r²SCAN run on BaMg2S3 (space group Immm) finished: V/N = 23.2 A^3/atom
r²SCAN run on monoclinic Ga4Se3S2 (space group C2/m, no. 12) finished: V/N = 20.3 A^3/atom
PBEsol run on V3CrMn (space group Cmcm) finished: V/N = 11.9 A^3/atom
PBEsol run on Ga-III finished: V/N = 17.8 A^3/atom; vs lab value: Ga (Cmcm): volume 18.68 Å³/atom (257 K, diffraction)
PBEsol run on triclinic Nb3V3Mo6Si4 (space group P1, no. 1) finished: V/N = 14.3 A^3/atom
r²SCAN run on GaN finished: V/N = 11.4 A^3/atom; vs lab value: volume 11.52 Å³/atom (diffraction)
r²SCAN run on tetragonal BaLaS2F (space group P4/nmm, no. 129) finished: V/N = 26.2 A^3/atom
PBEsol run on monoclinic ordered Mg0.5Zn0.25Hg0.25Se (space group Cm, no. 8) finished: V/N = 25.8 A^3/atom
PBEsol run on tetragonal BaGa4 (space group I4/mmm, no. 139) finished: V/N = 21.7 A^3/atom; vs lab value: volume 22.48 Å³/atom (diffraction)
r²SCAN run on orthorhombic Hf2N (space group Pnnm, no. 58) finished: V/N = 15.3 A^3/atom
PBEsol run on orthorhombic Sc4As2PS (space group Imma, no. 74) finished: V/N = 18.7 A^3/atom
PBEsol run on monoclinic MgPb3S3Se (space group Cm, no. 8) finished: V/N = 24.4 A^3/atom
PBEsol run on Al2WO6 (space group P-31m) finished: V/N = 9.4 A^3/atom
PBEsol run on L12 PdCu3 (space group Pm-3m, no. 221) finished: V/N = 12.2 A^3/atom; vs lab value: volume 12.56 Å³/atom (diffraction)
r²SCAN run on monoclinic Li2TiO3 (space group C2/c, no. 15) finished: V/N = 8.6 A^3/atom
SCAN run on tetragonal SrAl2S4 (space group I422, no. 97) finished: V/N = 23.4 A^3/atom
LAK run on orthorhombic IrSn2Pb2 (space group Pnc2, no. 30) finished: V/N = 27.3 A^3/atom
HSE06 run on Ag2HgI4 (space group I-42m) finished: V/N = 39.9 A^3/atom; vs lab value: Ag2HgI4 (I-4): volume 36.01 Å³/atom (diffraction)
PET-OMAD-S (machine-learned potential) run on orthorhombic LaAuIn (space group Pnma, no. 62) finished: V/N = 24.7 A^3/atom; vs lab value: LaAuIn (P-62m): volume 24.79 Å³/atom (diffraction)
r²SCAN+rVV10 run on tetragonal Sr4MnRe3Si4 (space group I-42m, no. 121) (remark: not the ground state) finished: V/N = 24.1 A^3/atom
r²SCAN+D3(BJ) run on monoclinic LaIBr (space group P21/m, no. 11) finished: V/N = 37.1 A^3/atom
PBEsol run on orthorhombic Ir4Rh3 (space group Fmmm, no. 69) finished: V/N = 13.8 A^3/atom
rev-vdW-DF2 run on monoclinic ordered W0.2Mo0.8SSe (space group Cm, no. 8) finished: V/N = 19.2 A^3/atom
PBEsol run on orthorhombic YZr5Zn6 (space group Immm, no. 71) finished: V/N = 18.4 A^3/atom